Computed values

* half-Heusler LuPtBi: PBE0 Debye temperature θ$_{D}$ 225 K; vs observed: Debye temperature 190 K (cubic half-Heusler, calorimetric, specific heat)
* rock-salt YN in Fm-3m, on the r2SCAN structure: r2SCAN0 computed minimum direct energy gap 2.51 eV; vs observed: smallest direct gap 1.45 eV (powder, optical absorption edge)
* Cr$_{2}$GaC in P6$_{3}$/mmc: optB86b-vdW orientation-averaged shear modulus G 120 GPa, Young's modulus of a randomly oriented polycrystal 294 GPa, polycrystalline Poisson's ratio ν 0.225, C11 322 GPa, C12 80.7 GPa, C13 119 GPa
* URu2Si2 in I4/mmm: HSEsol average volume per atom 16 Å³ per atom; vs observed: volume 17.16 Å³/atom (diffraction)
* β-NbPt$_{3}$: hybrid DFT (HSE06) unit-cell edge length a 4.891 Å, b 5.518 Å, c-axis lattice parameter 9.328 Å, lattice parameter β 100.94 degrees; vs observed: b = 5.537 Å (on the paper's own axes)
* kyawthuite (BiSbO4) in C2/c: DFT (r2SCAN) static dielectric constant κ 20; vs observed: static permittivity 19.3 (powder, microwave dielectric measurement)
* CsCl-type HfRh: PBE+D3 average volume per atom 17 Å³ per atom; vs observed: volume 16.80 Å³/atom (diffraction)
* Cu12Sb4S13 in I-43m: rVV10 net magnetic moment μ 0.0 μB per atom
* Y2C electride in R-3m: vdW-DF2 unit-cell edge length a 3.670 Å, c-axis lattice parameter 18.421 Å; vs observed: a = 3.617, c = 17.96 Å (anti-CdCl2 type)
* Cs$_{2}$ZnGe$_{3}$Te$_{8}$ in P2$_{1}$2$_{1}$2$_{1}$: rVV10 unit-cell edge length a 8.255 Å, b 13.166 Å, c-axis lattice parameter 19.094 Å; vs observed: a = 8.134, b = 13.114, c = 18.826 Å (293 K, diffraction, on the paper's own axes)
* 1T-PtS2 in P-3m1: optB86b-vdW average volume per atom 18 Å³ per atom; vs observed: volume 18.26 Å³/atom (diffraction)
* fluorite-type CoSi$_{2}$: rVV10 speed of sound for longitudinal waves 7.20 km/s, v$_{T}$ 3.55 km/s, Debye temperature θ$_{D}$ 499 K; vs observed: Debye temperature 510 K